* naquite (FeSi): HSE06 (remark: without LO-TO splitting) highest-frequency Γ mode without LO–TO splitting 493 cm⁻¹ [lab value: highest zone-centre phonon 436 cm⁻¹ (cubic B20, Raman scattering)]
* Bi$_2$O$_3$ (R3m, no. 160): HSE06+D3 (remark: doubtful: two programs disagree under rev-vdW-DF2) calculated band gap 3.32 eV [lab value: Bi2O3 (phase not stated): band gap 2.8 eV (n-type)]